First-principles data

Zr$_4$GeO$_{10}$ (Immm); r²SCAN+D3(BJ)-ATM; enthalpy of formation: -3.16 eV per atom
L10 NiCu, ε$_{biax}$ = -2.4% in the (001) plane; DFT (PBE) (remark: without LO-TO splitting); top zone-centre optical mode: 274 1/cm
rhombohedral RbGeI$_3$ (R3m); DFT (PBEsol); calculated minimum direct band gap: 0.286 eV
TiVO$_4$ (I$\bar{4}$m2), uniaxial [001] strain of +3.6%, laterally clamped; hybrid DFT (HSE06); calculated bandgap energy: 0.00 eV
Ta$_2$NbSbO$_{10}$ (Pm); DFT (PBE); enthalpy of formation: -2.40 eV per atom
Mg$_2$In$_2$O$_5$ (C2/m); SevenNet-l3i5+D3(BJ) (machine-learned potential) (remark: without LO-TO splitting); top zone-centre optical mode: 669 1/cm
Hf₂WNbO₈ (#6); AM05; density of states N(E) averaged over approximately E$_F$ ± 0.4 eV: 0.372 states/eV per atom
GaSb-I, at the lattice parameters of AlSb; PET-MAD-S 1.6 (machine-learned potential); G$_{Hill}$: 27.98 GPa; Young's modulus (Voigt–Reuss–Hill average): 69.08 GPa; elastic stiffness coefficient c$_{11}$: 69.05 GPa; elastic stiffness coefficient c$_{12}$: 30.54 GPa; elastic stiffness coefficient c$_{44}$: 35.94 GPa; Hill-averaged Poisson ratio: 0.235; vs observed: unstrained GaSb (F-43m): shear modulus = 34 GPa (polycrystal, 298 K), C11 = 88.38 GPa, Poisson's ratio = 0.248 (isotropic average of measured elastic constants); unstrained GaSb (cubic, F-43m): C12 = 40.4 GPa (298 K), C44 = 43.22 GPa; unstrained GaSb (zincblende, F-43m): Young's modulus = 88 GPa (isotropic polycrystal average)
Bi2InGaO6 (P-6m2); SevenNet-0 (machine-learned potential); elastic stiffness coefficient c$_{44}$: 61.79 GPa; Hill-averaged Poisson ratio: 0.374; polycrystalline longitudinal sound velocity: 4.919 km s⁻¹; v$_t$ (polycrystal): 2.204 km s⁻¹; Debye temperature from elastic constants: 301.5 K
Co$_2$NiSi$_6$ (Immm); DFT (r2SCAN) (remark: doubtful: it includes the strain energy of another functional's geometry); enthalpy of formation: -0.42 eV per atom
ZnPb$_3$O$_4$ (I4mm); DFT (LDA); calculated bandgap energy: 1.64 eV
V$_3$MoNi$_8$ (C2/m); DFT (PBEsol); density of states N(E) averaged over approximately E$_F$ ± 0.4 eV: 0.805 states/eV per atom